DFT results

With PBE+D3(BJ), we obtain for Al3B5N8 (P3m1) (at 2 GPa) a computed bandgap of 0.0 eV.
Calculations on Sn2SbVO6 (Amm2, No. 38) with HSE yield a computed bandgap of 2.2 eV.
With r²SCAN, we obtain for a 2D slab of SbVC2 (isotropic in-plane strain of -1.2%) a computed bandgap of 0.7 eV.
With GGA-PBEsol, we obtain for Mo6TlTe8 (R-3, No. 148) (same cell size and shape as Mo6TlSe8) a computed bandgap of 0.0 eV.
With GGA-PBEsol, we obtain for AlTiNbO6 (P42nm) a computed bandgap of 1.9 eV.
Calculations on Ca2OI2 (Cmmm, No. 65) with HSE yield a computed bandgap of 2.8 eV.
Calculations on SrCaW2Se6 (P4/mmm, No. 123) with AM05 yield a computed bandgap of 0.0 eV.
Calculations on GeSnO4 (P63mc) with GGA-PBE yield a computed bandgap of 1.8 eV.
With LDA (VWN), we obtain for TiNbS3Se (P3m1, No. 156) a computed bandgap of 0.0 eV.
With r²SCAN, we obtain for Sn8C7Ge (P3m1, No. 156) a computed bandgap of 0.0 eV.
Calculations on Ga6Sb5As (P3m1) with GGA-PBEsol yield a computed bandgap of 0.0 eV.
Calculations on a 2D slab of InS with LDA+SOC yield a computed bandgap of 1.5 eV.
Calculations on PbZrO3 (Amm2) (+0.8% biaxial strain in the (001) plane) with r²SCAN yield a computed bandgap of 3.1 eV.
With HSE06@PBE, we obtain for SrSi6N8 (Imm2, No. 44) a computed bandgap of 4.5 eV. As measured, SrSi6N8 (Imm2) has a band gap of 3.6 eV (powder, diffuse reflectance edge).
Calculations on PbWS2Se2 (P2/m) (+0.8% uniaxial strain along [001]) with rev-vdW-DF2 yield a computed bandgap of 0.0 eV.
With optB88-vdW, we obtain for Sc6InN7 (R-3m, No. 166) (external pressure of 6 GPa) a computed bandgap of 0.3 eV.
With HSE, we obtain for TiSnS4 (Pc, No. 7) (same cell size and shape as ZrSnS4) a computed bandgap of 0.5 eV.
With HSE06@PBE, we obtain for CdI2-type MgBr2 a computed bandgap of 5.6 eV. In the lab, it shows a band gap of 8.2 eV.
Calculations on MgSnN2 (P3m1, No. 156) (external pressure of 12 GPa) with MS2 yield a computed bandgap of 0.2 eV. As measured, MgSnN2 (alloy, Fm-3m) at ambient pressure has a band gap of 2.3 eV.
Calculations on hexagonal BN (ε_biax = +1% in the (0001) plane, all other strains zero) with HSE06@PBE yield a computed bandgap of 4.7 eV. Experiment gives unstrained BN (hexagonal, P63/mmc) a band gap of 6.4 eV (approximate).
With PBE0, we obtain for TlInV2O6 (R-3, No. 148) (ordered, space group R-3, 100% unlike pairs) a computed bandgap of 3.3 eV.
With revPBE, we obtain for rock salt VH a computed bandgap of 0.0 eV.
Calculations on Zr3VC4 (Pm-3m, No. 221) ((110) in-plane biaxial strain of +2%) with WC yield a computed bandgap of 0.0 eV.
With HSE06@PBE, we obtain for La2YTaO7 (Cmmm, No. 65) (external pressure of 2.5 GPa) a computed bandgap of 4.8 eV.